With DD-RSH-CAM, we obtain for AlB₂N₃ in Imm2, No. 44 (+1% equibiaxial strain in (010)) a computed lowest direct band-gap energy E_dir of 5.723 eV. Calculations on MoCs₂Br₅ in P4/mmm, No. 123 with GGA-PBEsol (remark: not the ground state) yield a bulk modulus B of 12 GPa. With AM05, we obtain for Fe₂CaBa₃O₉ in P-3m1, No. 164 (remark: not the ground state; doubtful: it includes the strain energy of another functional's geometry) an E_f of -2.31 eV atom⁻¹. Calculations on AlAg₂Au₂ in I4/mmm, No. 139 with r²SCAN yield a ρλ along the c-axis of 12.88 10⁻¹⁶ Ω m². With HSE, we obtain for In5P3AsSb in Cm (+2.25% biaxial strain in the (001) plane) a computed lowest direct band-gap energy E_dir of 0.536 eV. Calculations on silicon(IV) sulfide in I4/mcm, No. 140 with r2SCAN0 yield a volume per atom of 17.9 Å³ per atom. Experimentally, SiS2 (I-42d) has a volume of 21.34 Å³/atom (diffraction). Calculations on PbFCl-type LaSeF in P4/nmm with r2SCAN+D3(BJ) yield a lowest zone-center optical phonon frequency (negative if imaginary) of 83.85 cm⁻¹, a mean electronic dielectric constant ε_∞ of 5.867 and a polarization-averaged long-wavelength refractive index of 2.422. With HSE, we obtain for AlCu₂Ca in P6₃/mmc, No. 194 (cell parameters taken from BaCu₂Al) a computed energy band gap of 0.00 eV.